Calculated properties

cubic zirconium pyrophosphate in Pa$\bar{3}$ | HSE | computed band gap E$_{g}$: 6.50 eV
GaTe$_{2}$Y$_{3}$ in C2/m | r2SCAN+rVV10 | average volume per atom: 28.3 Å³/atom
Li5Mn9TiO20 in P-1 | r2SCAN+U | average volume per atom: 10.2 Å³/atom
Ho$_{2}$PbPd$_{2}$ in Cmmm | r²SCAN | average volume per atom: 22.4 Å³/atom; vs measured: Ho2PbPd2 (P4/mbm): volume = 21.76 Å³/atom (diffraction)
warwickite BGaMgO$_{4}$ | HSE | ε$_{s}$: 9.9
Ni31Si12 in P321 | r²SCAN | net magnetic moment μ: 0.00 μB per atom
Ge2Te3 in R-3m | r2SCAN+D4 | average volume per atom: 27.8 Å³/atom
AgInTe2 in I-42d, (100) surface | r2SCAN+rVV10 (remark: perhaps lowered by a distortion) | surface energy σ: 0.46 J/m2
BaNdO$_{6}$SbSr(311) slab in F$\bar{4}$3m | r²SCAN | surface energy σ: 1.31 J/m2
alpha-ferric oxide in R$\bar{3}$c | r2SCAN+rVV10 | formation energy per atom: -1.73 eV per atom; vs measured: formation enthalpy = -825.5 kJ/mol (298 K)
CaZnF4 in I41/a | DD-r2SCANH with spin-orbit coupling | computed band gap E$_{g}$: 11.16 eV
chalcopyrite As$_{2}$MgSn(110) slab, atoms: as cut | band alignment in G0W0 (on r2SCAN's bands) | E$_{vac}$ − E$_{VBM}$ at the G0W0 level: 5.59 eV | electron affinity χ at the G_0W_0 level: 4.10 eV